crystal  space group  method  mean atomic volume [A^3/atom]  measured
Na2Pd5AlI2Br2  I4/mmm  r2SCAN+rVV10  22.8  -
orthorhombic Sn₃Pd₅RuLa₃Ca₃  Amm2, no. 38  DFT (r2SCAN)  23.4  -
hexagonal MgSe  P6₃/mmc, no. 194  DFT (r2SCAN)  24.6  -
trigonal Nb₄Li₃KO₈  P3̄m1, no. 164  DFT (r2SCAN)  10.3  -
trigonal MoTi₂N₃  P3̄m1, no. 164  DFT (r2SCAN)  9.7  -
monoclinic ReMo₂Ti₂ScCu₁₂Cs₆Te₈Se₁₂S₄  C2, no. 5  DFT (r2SCAN)  31.8  -
cubic Ta₃Hf₅N₁₂  I2₁3, no. 199  DFT (r2SCAN)  12.3  -
triclinic Sn₂Ga₂₇In₃O₄₈  P1, no. 1  r2SCANh  11.0  -
trigonal Zr₁₁Lu₂C₁₂  P3̄, no. 147  DFT (r2SCAN)  13.8  -
tetragonal Pd₂TiHf  I4/mmm, no. 139  DFT (r2SCAN)  16.7  -
ζ-V2O5  C2/m  DFT (r2SCAN)  12.5  V2O5 (Pmmn): volume 12.80 Å³/atom (292 K, diffraction)
cubic Sr₆Si₂O₉Te  Fm3̄m, no. 225  hybrid DFT (HSE06)  18.4  -
PtGa  Pnma  DFT (r2SCAN)  16.7  -
Re3RuC2  Pmn21  DFT (r2SCAN)  11.4  -
orthorhombic ZrCuCsTe₃  Cmcm, no. 63  DFT (r2SCAN)  32.9  -
orthorhombic PtPd₃CsTe₂  Amm2, no. 38  DFT (r2SCAN)  25.3  -
hexagonal NbHfC₂  P6₃/mmc, no. 194  DFT (r2SCAN)  11.8  -
rhombohedral AlGeTe  R3̄m, no. 166  r2SCAN+D4  28.3  -
triclinic Sb₃AsO₆  P1̄, no. 2  HSE06+D3  15.8  -
orthorhombic CoWB₃  Cmcm, no. 63  DFT (r2SCAN)  8.3  -
orthorhombic Pr₂SeS₂  Pnma, no. 62  HSE06+D3  24.1  -
triclinic In₁₉Bi₁₂AgO₄₈  P1̄, no. 2  r2SCANh  14.7  -
monoclinic Ni₂₁B₂₀  C2/m, no. 12  DFT (r2SCAN)  8.2  -
trigonal MgTe₂  P3̄m1, no. 164  rev-vdW-DF2  28.6  MgTe2 (Pa-3): volume 28.89 Å³/atom (diffraction)
tetragonal Al₂ZnRu₃Ti₆  I4/mmm, no. 139  DFT (r2SCAN)  15.1  -
RhAsSe  R-3  r2SCAN+rVV10  17.6  -
tetragonal AuPd₄LaSi  P4/mmm, no. 123  DFT (r2SCAN)  17.8  -
ReTeS  F-43m  r2SCAN+rVV10  21.4  volume 21.19 Å³/atom (diffraction)
orthorhombic MgSi₂B₁₂  Pbcm, no. 57  DFT (r2SCAN)  9.4  MgSi2B12 (Pnma): volume 9.35 Å³/atom (diffraction)
monoclinic TaSe₃  P2₁/m, no. 11  r2SCAN+rVV10  21.9  -
rhombohedral AlTa₂C  R3̄m, no. 166  DFT (r2SCAN)  14.5  -
orthorhombic Fe₄Mg₁₁O₁₅  Immm, no. 71  DFT (r2SCAN)  9.5  -